DFT results

Formula & Space group & Case & experimental value & Theory & V/N [Å³/atom] \\
\hline
NbRu$_3$ & #139 & - & - & PET-MAD-S 1.6 (machine-learned potential) & 14.6 \\
TiSnPtSe$_6$ & #156 & - & - & DFT (LDA) & 21.9 \\
Nb$_5$MnIr$_4$ & #123 & - & - & PET-OMat-S (machine-learned potential) & 15.9 \\
ordered CaZnGe$_{0.5}$Sn$_{0.5}$ & #187 & - & - & DFT-PBEsol & 22.3 \\
Zr$_2$VS$_4$Te$_2$ & #8 & - & - & rev-vdW-DF2 & 24.3 \\
ordered Mg$_{0.4}$Hg$_{0.4}$Zn$_{0.2}$Se & #44 & - & - & r²SCAN-L & 27.0 \\
B$_5$N$_3$PAs & #44 & - & - & PET-MAD-S 1.6 (machine-learned potential) & 8.3 \\
Si$_7$C & #6 & 2.5 GPa & - & Tersoff (force field) & 16.6 \\
C$_3$H$_8$ClNO$_4$ & #14 & 2 GPa & C3H8ClNO4 (P21/c) at ambient pressure: volume = 9.71 Å³/atom (293 K, diffraction) & SevenNet-l3i5+D3(BJ) (machine-learned potential) & 8.2 \\
SrPb$_2$Se$_3$ & #71 & - & - & PET-OMAD-S (machine-learned potential) & 29.0 \\
Th4N2Bi2SO & C222 & - & - & DFT (r2SCAN) & 23.5 \\
Mg$_3$Al$_2$Se$_6$ & #146 & - & - & hybrid DFT (HSE06) & 26.5 \\
MgV2P2O10 & C2/m & - & - & DFT (r2SCAN) & 11.6 \\
C$_5$H$_5$N$_3$O & #2 & 4 GPa & C5H5N3O (P-1) at ambient pressure: volume = 9.55 Å³/atom (10 K, diffraction) & vdW-DF3-opt1 & 7.8 \\
GePBr & #186 & 3 GPa & - & r²SCAN+D3(BJ) & 21.5 \\
PbSrAsSbO$_6$ & #216 & - & - & MACE-MPA-0 (machine-learned potential) & 14.0 \\